rock salt CeSb
functional: PBEsol+SOC
calculated electronic band gap: 0.00 eV
experiment: band gap = 0 eV (a metal, no gap)

rhombohedral Au$_2$CuZn$_4$ intermetallic [R-3m, rhombohedral], (0001)-oriented surface, 6.8 Å thick
functional: HSEsol
calculated electronic band gap: 0.00 eV

Mg2Pb3Se3Te2 [Imm2]
functional: HSE06
calculated electronic band gap: 1.33 eV

tetragonal Nb$_4$W$_5$ intermetallic [I4/mmm, tetragonal], (100)-oriented surface, 19.2 Å thick
functional: LDA
calculated electronic band gap: 0.00 eV

BiSeI [P21/m], sheet, 1 layer
functional: HSE12
calculated electronic band gap: 2.38 eV
experiment: bulk BiSeI (Pnma): band gap = 1.31 eV (single crystal, optical measurement)

monoclinic sodium lithium neptunium oxide (Na$_2$Li$_2$NpO$_5$) [Cm, monoclinic]
functional: HSE06
calculated electronic band gap: 4.11 eV

triclinic ordered Ba$_{0.5}$Ca$_{1.5}$WO$_3$F$_4$ [P1, triclinic]
functional: HSE06
calculated electronic band gap: 5.22 eV

monoclinic TaMoS$_3$Se [Cm, monoclinic], 2D slab, thickness 1 layer
functional: HSE06+D3(BJ)
calculated electronic band gap: 0.00 eV